{"formula": "orthorhombic Ag3Sb", "sg": "#25", "case": "ε_[001] = +2%, uniaxial", "xc": "DFT (r2SCAN)", "mean atomic volume [Å^3/atom]": 20, "lab value": "unstrained Ag3Sb (Pmm2): volume 18.69 Å³/atom (diffraction)"}